First-principles data

Mo2S3 (space group P21/m) / r²SCAN / ωp,min over all directions 0.97 eV / maximum plasma frequency over all directions 4.64 eV / ωp,a 0.97 eV / b-axis plasma frequency 4.64 eV / ωp,c 1.31 eV / rms Fermi velocity 4.02 10⁵ m/s
AgAlGeSe4 (space group No. 82) / r²SCAN / largest eigenvalue of κ_lat (r2SCAN, phonon BTE, T = 300 K) 2.04 W/(m K)
L21 ErAu2In / r²SCAN / volume 20 Å^3/atom [measured: volume = 20.21 Å³/atom (diffraction)]
K2CdSnO4 (space group No. 5) / r²SCAN+rVV10 / shear modulus 19 GPa / Young's modulus 49 GPa